DFT results

Within r²SCAN-L, Ti₂Sn₃S₄Se₆ (Cm, monoclinic) (remark: doubtful) is found to have a directional harmonic mean hole mass ⟨1/mh*⟩⁻¹ of 0.421 m_0.
Within DFT (PBEsol), SrCa3Al4O10 (P1) (remark: doubtful) is found to have a directional harmonic mean hole mass ⟨1/mh*⟩⁻¹ of 1.311 m_0.
Within DFT-LDA, a free-standing 2D crystal of Hf₃TiS₅Se₃ (Cm, monoclinic) (2 ML) is found to have a directional harmonic mean hole mass ⟨1/mh*⟩⁻¹ of 0.201 m_0.
Mg₂HgZnS₄ (P3m1, trigonal) was studied in PBEsol+D3(BJ), where its directional harmonic mean hole mass ⟨1/mh*⟩⁻¹ equals 0.434 m_0.
LiLuSeS (P1, triclinic) was studied in r2SCAN meta-GGA, where its directional harmonic mean hole mass ⟨1/mh*⟩⁻¹ equals 0.700 m_0, its Voigt–Reuss–Hill shear modulus equals 31.79 GPa, its E_VRH equals 78.64 GPa, its ΔE_mix vs. R3̄m LiLuS₂ and R3̄m LiLuSe₂ equals 6.397 meV atom⁻¹, its isotropic Poisson ratio (VRH) equals 0.237 and its polycrystalline longitudinal elastic wave velocity vl equals 3.970 km/s.
TiSn3O8 (Immm) was studied in DFT (PBEsol), where its directional harmonic mean hole mass ⟨1/mh*⟩⁻¹ equals 1.538 m_0 and its ΔE_mix vs. P42/mnm SnO₂ and P42/mnm TiO₂ equals 25.54 meV atom⁻¹.
Y₂O₃ (C2/m, monoclinic) was studied in HISS, where its directional harmonic mean hole mass ⟨1/mh*⟩⁻¹ equals 0.915 m_0, its Voigt–Reuss–Hill shear modulus equals 55.19 GPa, its E_VRH equals 148.4 GPa, its second-order elastic constant C11 equals 278.2 GPa, its second-order elastic constant C12 equals 156.7 GPa and its second-order elastic constant C13 equals 103.2 GPa. In experiments on Y2O3 (Ia-3), the shear modulus is 66.3 GPa (single crystal, 295 K, Brillouin spectroscopy) and the Young's modulus is 173 GPa (polycrystal, 293 K).
Within PBEsol+D3, CsCdInP₂ (C2/m, monoclinic) is found to have a directional harmonic mean hole mass ⟨1/mh*⟩⁻¹ of 0.750 m_0.
Within r²SCAN+D3(BJ), Zr₃S₅Te (R3, rhombohedral) is found to have a directional harmonic mean hole mass ⟨1/mh*⟩⁻¹ of 0.456 m_0.
ordered SnS₀.₂₅Se₁.₇₅ (Cm, monoclinic) was studied in r²SCAN+D3(BJ) (remark: doubtful), where its directional harmonic mean hole mass ⟨1/mh*⟩⁻¹ equals 0.945 m_0.
Li₂PdZnO₄ (P2/m, monoclinic) was studied in DFT (PBEsol) (remark: doubtful: the gap is so narrow that the bands may be inverted), where its directional harmonic mean hole mass ⟨1/mh*⟩⁻¹ equals 1.238 m_0.
KTl₂AgH₄ (Imm2, orthorhombic) was studied in DFT (PBEsol) (remark: doubtful: the gap is so narrow that the bands may be inverted), where its directional harmonic mean hole mass ⟨1/mh*⟩⁻¹ equals 0.395 m_0.
Rb2CaZn2Se2S2 (Cm) was studied in r²SCAN+D4 (remark: doubtful), where its directional harmonic mean hole mass ⟨1/mh*⟩⁻¹ equals 0.871 m_0.
AlGaGeO₅ (Cmc2₁, orthorhombic) was studied in r2SCAN meta-GGA (remark: doubtful), where its directional harmonic mean hole mass ⟨1/mh*⟩⁻¹ equals 1.863 m_0.
Within HLE17, KScSeTe (R3m) is found to have a directional harmonic mean hole mass ⟨1/mh*⟩⁻¹ of 0.438 m_0.
CaPS3 (C2/m) was studied in DFT-LDA, where its directional harmonic mean hole mass ⟨1/mh*⟩⁻¹ equals 1.115 m_0.